DFT results

Ta6V2Pd (space group Immm) (+0.5% uniaxial strain along [010]) was studied in PBEsol, where its volume equals 16.3 Å³ per atom.
Within rVV10, triclinic C<sub>7</sub>H<sub>3</sub>ClN<sub>2</sub>O<sub>2</sub> (space group P-1) (at 3 GPa) is found to have a volume of 10.5 Å³ per atom. In experiments on C7H3ClN2O2 (P-1) at ambient pressure, the volume is 12.91 Å³/atom (294 K, diffraction).
In4Ga2P3As3 (space group P-4m2) was studied in PET-MAD-S 1.6 (machine-learned potential), where its volume equals 25.1 Å³ per atom.
Within PET-OMAD-S (machine-learned potential), InGaAl4Sb4P2 (space group Cm) is found to have a volume of 26.7 Å³ per atom.
monoclinic C<sub>6</sub>H<sub>4</sub>N<sub>2</sub>Se (space group P2<sub>1</sub>/c) (at 1.5 GPa) was studied in r2SCAN+D3(BJ), where its volume equals 10.8 Å³ per atom. Measurements on C6H4N2Se (P21/c) at ambient pressure find a volume of 12.63 Å³/atom (291 K, diffraction).
Within r2SCAN, tetragonal La<sub>2</sub>SbSe (space group P4/mmm) is found to have a volume of 32.0 Å³ per atom.
monoclinic SnGe<sub>2</sub>Te<sub>3</sub> (space group P2<sub>1</sub>/m) was studied in r2SCAN+rVV10, where its volume equals 30.2 Å³ per atom.
Ta3VRh2 (space group Fmm2) was studied in PET-OMat-S (machine-learned potential), where its volume equals 16.6 Å³ per atom.